crystal; space group; system; method; remark; result; experiment
TiRhCu4; F-43m; Nb substituting for Ti, 1 in 4; N12; -; density of states within about 0.4 eV of the Fermi level 0.591 states/eV per atom; -
Ru4Al5Ge; Cmmm; -; PET-OMat-S (machine-learned potential); -; bulk modulus 177 GPa; -
Ga7AlAs8; Cmm2; Si dopant on an As site (site 1 of 4), sublattice concentration 1/16; hybrid DFT (HSE06); doubtful; substitution energy 1.9 eV; -
BaCaMgZn; F-43m; neutral C at an interstitial site, cell size N_atoms = 32; r²SCAN+SOC; -; density of states within about 0.4 eV of the Fermi level 0.785 states/eV per atom; -
PbSn3Se4; Cmmm; -; hybrid DFT (HSE06); -; calculated gap between filled and empty levels 0.065 eV; -
InGa2As2Sb; Cm; -; DFT (PBEsol); -; elastic Debye temperature 269.1 K; -
W5S7Se3; Cm; -; rVV10; -; hole mass (harmonic mean over directions) 0.743 m_e; WS1.4Se0.6 (hexagonal monolayer, P63/mmc): hole mass = 0.5 m_e (monolayer, nano-ARPES)
Zr3Nb3Pt2; R32; -; DFT (LDA); doubtful: it includes the strain energy of another functional's geometry; energy of mixing from Nb3Pt and Zr3Pt in the Pm-3n structure -11.09 meV/atom; -
Ni3AgSn3; Cm; (010) surface, 10.2 Å film; HISS; doubtful: it includes the strain energy of another functional's geometry; surface energy 1.1 J/m²; -
CuAuB2S4; P1; -; mBJ; doubtful; mean electron effective mass 0.93 electron masses; -
Ba2Ir2Al7In; P2/m; -; HISS; -; volume 22 Å³ per atom; -
HgZn7SeTe7; Pm; I dopant on a Te site (site 3 of 7), sublattice concentration 1/14; DFT (r2SCAN); -; substitution energy 1.1 eV; -